Computed values

Compound & Space group & Case & Theory & Remark & Result & observed \\
\hline
Li4SSe & R-3m, No. 166 & (11-20)-oriented surface, 4.2-Å-thick slab & HSE06 & - & CBM depth below vacuum 1.7 eV & - \\
BiNb6Sb & Pm-3, No. 200 & neutral Sb-site vacancy, 32-atom supercell & PBE & doubtful & electronic DOS in a window of about ±0.4 eV centered on the Fermi energy 0.860 states/eV per atom & - \\
Cd5S3Se2 & Cm, No. 8 & - & PBE & - & unit-cell parameter a 14.15 Å; cell length b 4.266 Å; lattice constant c 10.45 Å; β angle of the conventional unit cell 119.6 ° & - \\
Ti3Sr2BaO9 & P3m1, No. 156 & - & r2SCANh & - & calculated band-gap energy 3.4 eV & - \\
Si4Ge3C & P-43m, No. 215 & Bi replacing Si, on 1 of 16 sublattice sites & PBE & - & unit-cell parameter a 5.354 Å; average nearest-neighbor distance at the doped site 2.586 Å; volume change per atom 3.230 % & - \\
SnCs4S4 & P-43m, No. 215 & N replacing S, on 1 of 16 sublattice sites & PBE & - & net spin magnetic moment per cell 1 Bohr magnetons; largest local spin magnetic moment μ_spin 0.576 Bohr magnetons & - \\
Ga2SeS & - & 2D sheet & HSE06+D3(BJ) & doubtful & VBM depth below vacuum 6.7 eV & - \\
V2CB & - & slab model of the (110) surface, ~8 Å slab cut parallel to {100} of the cubic parent structure, with Ti occupying the outermost V sites & PBEsol & - & electronic DOS in a window of about ±0.2 eV centered on the Fermi energy 0.329 states/eV per atom & - \\
Mo4SSeTe6 & - & neutral Te vacancy (site 3 of 6) in a sheet, 24-atom cell & PBEsol & - & electronic DOS in a window of about ±0.4 eV centered on the Fermi energy 0.391 states/eV per atom & - \\
SnPbTe2 & R-3m, No. 166 & (11-20)-oriented surface, 4.6-Å-thick slab & HSE06 & - & CBM depth below vacuum 3.5 eV & - \\
TiGeSi & F222, No. 22 & (1 1 0)-oriented surface, 6.4-Å-thick slab & PBE & - & surface energy 1.5 J/m² & - \\
Hf2S3Se & P3m1 & neutral Se vacancy, 24-atom cell, from the pure elements & PBE & doubtful: it includes the strain energy of another functional's geometry & formation energy 3.6 eV & - \\
MgSiSb2 & Pna21, No. 33 & (0 1 0)-oriented surface, 9.0-Å-thick slab & PBE & - & VBM depth below vacuum 4.9 eV & - \\
δ-tungsten mononitride & P-6m2, No. 187 & (11-20)-oriented surface, 4.3-Å-thick slab & PBE & doubtful: it includes the strain energy of another functional's geometry & surface energy 1.9 J/m² & - \\
RhLiB2 & P-6m2, No. 187 & C replacing B, on 1 of 12 sublattice sites & r2SCAN & - & unit-cell parameter a 3.748 Å; lattice constant c 3.179 Å; average nearest-neighbor distance at the 2-coordinate dopant site 1.487 Å; volume change per atom -0.275 % & - \\
Sn3SSe5 & P3m1 & neutral S vacancy, 36-atom cell & HSE06 & - & calculated widest gap in the density of states around EF 0.920 eV; calculated occupied-unoccupied gap 0.920 eV & undoped Sn3SSe5 (alloy, P-3m1): optical gap = 1.41 eV (300 K, piezoreflectance) \\
InPd2Lu2 & P4/mbm, No. 127 & (1 0 0)-oriented surface, 11.3-Å-thick slab & LDA (VWN) & doubtful: it includes the strain energy of another functional's geometry & surface energy 1.6 J/m² & - \\
Sn2GeSeTe2 & P3m1, No. 156 & As replacing Te (next to 3 Ge and 3 Sn), on 1 of 8 sublattice sites & PBEsol & - & unit-cell parameter a 4.204 Å; lattice constant c 10.69 Å; average nearest-neighbor distance at the 6-coordinate dopant site 2.863 Å; volume change per atom -2.376 % & - \\
Sn4S5Se3 & Pm, No. 6 & - & PBE+D3(BJ) & - & unit-cell parameter a 8.735 Å; cell length b 3.729 Å; lattice constant c 8.762 Å; calculated density 5.093 g/cm^3; average nearest-neighbor distance 2.607 Å; β angle of the conventional unit cell 94.99 ° & - \\
t-zirconium oxide & - & Ta replacing Zr, with 12.5% tantalum & PBEsol & - & net spin magnetic moment per cell 0.905 Bohr magnetons & - \\
gamma-SnF2 & P41212 & (001) surface, 6.1 Å film & PBEsol & - & average nearest-neighbor distance 2.130 Å; distance between the top and bottom atomic planes of the slab 4.305 Å; minimum atomic pair distance r_min 2.060 Å & - \\
zincblende gallium bismuthide & F-43m, No. 216 & (1 1 0)-oriented surface, 9.1-Å-thick slab & WC & doubtful: the gap is so narrow that the bands may be crossed or inverted & calculated band-gap energy 0.1 eV & - \\
thortveitite-type In2Ge2O7 & C2/m & - & HSE06@PBE & - & calculated band-gap energy 3.8 eV & band gap = 4.43 eV \\
HfSSe & P3m1, No. 156 & 2D sheet, layer number N = 1 & PBE & - & CBM depth below vacuum 5.0 eV & - \\
CuNa5Sb2 & R-3m, No. 166 & - & PBEsol & - & hole effective mass mh* harmonically averaged over directions 0.420 m_e; highest phonon frequency at q = 0 for the cell used in the calculation 256.4 cm-1 & - \\
β-cuprous chloride & - & - & PBE & - & average volume per atom 20 Å³/atom & volume = 21.25 Å³/atom (diffraction) \\
Ge3Si3N8 & C2, No. 5 & - & PBEsol & - & average bond length from Si to its 4 closest atoms 1.750 Å & - \\
B20 cobalt monogermanide & P213, No. 198 & (0 0 1)-oriented surface, 7.0-Å-thick slab & r2SCAN & - & surface energy 1.4 J/m² & - \\
MoSTe & P-3m1, No. 164 & 2D sheet, 2 monolayers & optB88-vdW & - & calculated band-gap energy 0.9 eV & - \\
LiNa3I4 & P-43m, No. 215 & neutral Cu at an interstitial site, 32-atom supercell & r2SCAN & - & net spin magnetic moment per cell 1 Bohr magnetons; largest local spin magnetic moment μ_spin 0.234 Bohr magnetons & - \\
face-centered cubic aluminum & - & (1 1 0)-oriented surface, 7.1-Å-thick slab & PBEsol & - & work function φ 4.0 eV & work function = 4.3 eV (fcc, (110) face, ultraviolet photoemission) \\
VTl2CS & P-6m2, No. 187 & - & PBEsol & - & elastic tensor component C13 37.98 GPa; elastic tensor component C33 162.8 GPa; elastic tensor component C44 16.01 GPa; largest local spin magnetic moment μ_spin 0.695 Bohr magnetons & - \\